Ba4Y2Fe2O11 (Pmc21): calculated and measured properties

### Volume
| source | value | notes |
|---|---|---|
| experiment | 15.66 Å³/atom | diffraction |
| HSE06 | 15.6 Å³/atom | calculated |
| r2SCAN+U | 15.7 Å³/atom | calculated |
| r2SCAN | 15.66 Å³/atom | calculated |